Calculated properties

At the r2SCAN+D3(BJ)-ATM+SOC level, a 2D slab of SnTeS<sub>4</sub> (space group No. 12) (5 monolayers) (remark: doubtful: the cell may not be fully relaxed) shows an E<sub>vac</sub> − E<sub>VBM</sub> of 5.95 eV. According to vdW-DF2, the (11-20) Cd<sub>3</sub>Hg<sub>2</sub>S<sub>2</sub>Te<sub>3</sub> surface (space group No. 160) (film thickness 8.8 Å) has an E<sub>vac</sub> − E<sub>VBM</sub> of 5.40 eV. According to AM05, the (001) surface of RhPSe (space group P213) (11.6 Å film) has an E<sub>vac</sub> − E<sub>VBM</sub> of 4.85 eV. According to optPBE-vdW, the (11-20) RbZnP surface (space group No. 194) (film thickness 8.1 Å) has an E<sub>vac</sub> − E<sub>VBM</sub> of 3.61 eV. According to HSE06 hybrid DFT, the (100) surface of Sc2In3GaN6 (space group C2/m) (9.6 Å film) has an E<sub>vac</sub> − E<sub>VBM</sub> of 4.46 eV. As measured, ZrSe2 (P-3m1) has an ionisation energy of 6.12 eV (single crystal, (001) face, photoemission). According to rev-vdW-DF2, a 2D slab of ZrSe<sub>2</sub> (space group No. 186) (3 monolayers) (remark: doubtful) has an E<sub>vac</sub> − E<sub>VBM</sub> of 5.76 eV. According to HISS, the (110) LaTaN<sub>2</sub>O surface (space group No. 26) (film thickness 9.9 Å) has an E<sub>vac</sub> − E<sub>VBM</sub> of 6.53 eV. At the r2SCAN meta-GGA level, the (100) surface of HgZn4S3Se2 (space group Imm2) (5.9 Å film) shows an E<sub>vac</sub> − E<sub>VBM</sub> of 5.90 eV.